DFT results

r²SCAN gives Ca₂YNbO₆ [P2₁/c, monoclinic] an average volume per atom of 13.1 Å³ per atom.

r2SCAN+rVV10 gives Ca₂BiCl [R3̄m, rhombohedral] an average volume per atom of 30.2 Å³ per atom.

As measured, K2CO3 (P21/c) has a volume of 15.66 Å³/atom (diffraction). HSE gives β-potassium carbonate an average volume per atom of 16.1 Å³ per atom.

HSE gives KLuO2 [R-3m] an average volume per atom of 15.4 Å³ per atom.

Experimentally, Cs3AlF6 (Fm-3m) has a volume of 20.26 Å³/atom (diffraction). PBE0 gives Cs3AlF6 [Fm-3m] an average volume per atom of 20.3 Å³ per atom.

r2SCAN+rVV10 gives NaTaN₂ [R3̄m, rhombohedral] an average volume per atom of 11.8 Å³ per atom.

r²SCAN gives D019 Mg₀.₇₅Cd₀.₂₅ an average volume per atom of 21.3 Å³ per atom.

r²SCAN gives Ir2CdB2 [I4/mmm] an average volume per atom of 12.4 Å³ per atom.

r²SCAN gives LuPt₂Si [Pnma, orthorhombic] an average volume per atom of 16.8 Å³ per atom.

r2SCAN+rVV10 gives cesium hexafluorostannate (Cs₂SnF₆) [P3̄m1, trigonal] an average volume per atom of 18.6 Å³ per atom.

r²SCAN gives rubidium hexafluorostannate (Rb₂SnF₆) [P3̄m1, trigonal] an average volume per atom of 16.8 Å³ per atom.

r2SCAN+rVV10 gives KAgTe [P6₃/mmc, hexagonal] an average volume per atom of 30.7 Å³ per atom.